DFT results

At the PBE+D3(BJ) level, WMoP2Br2 (P-6m2) (on the lattice of WMoP2Cl2) shows a ⟨d_NN⟩ of 2.540 Å and an average distance from the Br site to its 3 nearest neighbors of 2.633 Å.
Measurements on BP (F-43m) find a volume of 11.77 Å³/atom (diffraction). According to LDA, zincblende boron phosphide (No. 216) has a volume of 11 A^3/atom.
At the PBE level, PbGe (No. 119) (constrained to the PbSn lattice) shows a ⟨d_NN⟩ of 3.158 Å and an average distance from the Ge site to its 6 nearest neighbors of 3.205 Å.
According to RPBE, Ba4Te3Se (Pm-3m) (remark: doubtful: it includes the strain energy of another functional's geometry) has a heat of formation of -1.8 eV per atom.
According to PBEsol, Al4PAs2Sb (No. 156) has a transverse acoustic velocity v_T in polycrystalline form of 3.161 km/s and a Debye temperature from elastic wave velocities of 365.1 K.
According to LDA, Nb2SnSrO6 (No. 123) has a density ρ of 6.364 g/cm³, a ⟨d_NN⟩ of 2.160 Å, a lattice parameter a of 5.647 Å, a lattice parameter c of 3.994 Å and an average distance from the Sn site to its 12 nearest neighbors of 2.837 Å.
According to PBEsol, InGaAl2O6 (Cm) has an average electron effective mass of 0.29 mₑ.
According to PBE+D3(BJ), orthorhombic ZnSiN2 (Pna21) (-1.5% uniaxial strain along [010]) has a volume of 10 A^3/atom.
At the PBEsol+SOC level, ordered Ta0.5Nb0.5P (No. 187) (biaxial ε_∥ = +1.5%, (0001) plane) shows a mean Fermi speed of 3.322 10⁵ m/s.
According to PBE, a sheet of VWSe4 has a work function of 5.3 eV.
At the vdW-DF-C09 level, TaWO4 (No. 187) shows a D(E) averaged from about 0.2 eV below to about 0.2 eV above E_F of 0.475 states/eV per atom.
According to PBEsol, Al3GaCdZnO8 (No. 160) (biaxial ε_∥ = -0.75%, (0001) plane) has a theoretical E_gap of 2.9 eV.
At the PBE level, SnSb (Pmna) (-3% biaxial strain in the (001) plane, other dimensions held) shows a mean in-plane stress σ_∥ (positive = tensile) of -3.768 GPa.
According to PBE, orthorhombic gadolinium scandate (biaxial ε_∥ = -0.5%, (001) plane) has a magnetic moment per atom of 1.4 Bohr magnetons per atom.
According to LDA, Mg4SeTe3 (Pmm2) has a heat of formation of -0.9 eV per atom.
When CrSb2 (Pnnm) is measured, the volume is 22.59 Å³/atom (diffraction). According to SevenNet-0 (machine-learned potential), CrSb2 (Fdd2) has a volume of 23 A^3/atom.